Computed values

TiPtS₄ [P2/m, No. 10] was studied in PBE+D3(BJ) (remark: doubtful: the gap is so narrow that the bands may be inverted), where its average electron effective mass equals 0.41 m_e.
Within SCAN, TaSbSe5 [I4mm] (remark: doubtful: it includes the strain energy of another functional's geometry) is found to have a formation energy of 0.09 eV/atom.
Within HSE06@PBE, HfO2 [Pca21] is found to have a theoretical smallest direct gap of 6.475 eV. Measurements on HfO2 (monoclinic, P21/c) find a smallest direct gap of 5.61 eV (powder, 300 K, diffuse reflectance).
Within DFT (LDA), ZnAl₂P₂I₂ [R3m, No. 160] (at 1 GPa) is found to have a density of electronic states g(E) within roughly 0.4 eV on either side of the Fermi level of 0.303 states/eV per atom.